Simulation summary

Q: What does r²SCAN+SOC give for Bi2Nb6Zn [No. 189]?
A: The computed bandgap energy is 0.00 eV.

Q: What does r²SCAN give for ordered Si2.5Sn1.5C [No. 8]?
A: The shortest Si nearest-neighbour distance is 1.810 angstrom and the longest center-to-vertex distance in the Si coordination polyhedron is 2.744 angstrom.

Q: What does MACE-MPA-0 (machine-learned potential) give for Ge6SSeTe4 [P-3m1] (remark: without LO-TO splitting)?
A: The top zone-centre optical mode is 193 cm-1.

Q: What does mBEEF give for ordered Sn0.1Ge0.9 [No. 119] (remark: doubtful: it includes the strain energy of another functional's geometry)?
A: The formation energy from the elements is 0.04 eV/atom.

Q: What does HSE give for LaCmBr3Cl3 [No. 174] (uniaxial [11-20] strain of +3%, laterally clamped)?
A: The largest local magnetic moment (spin contribution) is 6.788 μB.

Q: What does r²SCAN give for F6MnPbZn [No. 149] (same cell size and shape as BaMnZnF6)?
A: The largest local magnetic moment (spin contribution) is 4.614 μB.

Task: estimate the r²SCAN+D3(BJ) result for C6H8B2Te4 [P-1] (at 1 GPa).
Answer: computed bandgap energy 1.48 eV

Q: What does HSE give for KScSeTe [No. 160]?
A: The ρ is 4.125 g/cm^3, the average nearest-neighbour interatomic distance is 2.942 angstrom, the a is 4.136 angstrom, the lattice parameter c is 23.69 angstrom and the avg. NN distance at the Sc site (6 neighbors) is 2.849 angstrom.

Q: What does r²SCAN give for Ag3CuO12V4 [No. 71] ((001)-plane biaxial strain: +1.5%) (remark: doubtful: the average over energy may be far from the value at the Fermi level itself, and can even change the other way)?
A: The N(E) within ~0.4 eV of E_F is 0.355 states/eV per atom.

Q: What does r²SCAN+rVV10 give for Hf2S2SeTe [No. 8] (ordering with Cm symmetry, 50% of pairs unlike) (remark: doubtful: a label or description may not fit the structure that was computed)?
A: The configurational energy relative to the ordered Pm structure containing 60% unlike pairs is -7.703 meV/atom.

Task: estimate the r²SCAN result for BAl2N2As [P3m1].
Answer: energy at which optical absorption first reaches 10 per micrometre 3.727 eV, reflectivity R(λ = 589 nm) 20.26 %, 589 nm refractive index 2.637, extinction coefficient κ (λ = 589 nm) 0.015, 193 nm refractive index 2.623 and extinction coefficient κ (λ = 193 nm) 1.393

Task: estimate the HSE12s result for Mg2In2O5 [P63/mmc].
Answer: effective mass of electrons 0.31 m₀

Task: estimate the HSE result for Bi2O2Se [I4/mmm] (-1.6% uniaxial strain along [100]).
Answer: computed minimum direct band gap 2.145 eV, hole effective mass (harmonic mean over directions) 0.452 m₀, total energy per atom referenced to zero strain 2.097 meV/atom and uniaxial stress (+ tensile, − compressive) -2.159 GPa
Measurements on unstrained Bi2O2Se (I4/mmm) find a hole mass of 0.3 m_e (single crystal, transverse, ARPES).

Task: estimate the GGA-PBEsol result for Sr2BiPO6 [Cmc21].
Answer: computed bandgap energy 3.26 eV

Q: What does HSE give for CdMg4O5 [I4/mmm]?
A: The computed minimum direct band gap is 4.499 eV.

Task: estimate the PET-MAD-S 1.6 (machine-learned potential) result for AsBa2Cd2F2Sb [No. 99] (same cell size and shape as Ba2Zn2AsSbF2).
Answer: bulk elastic modulus 64 GPa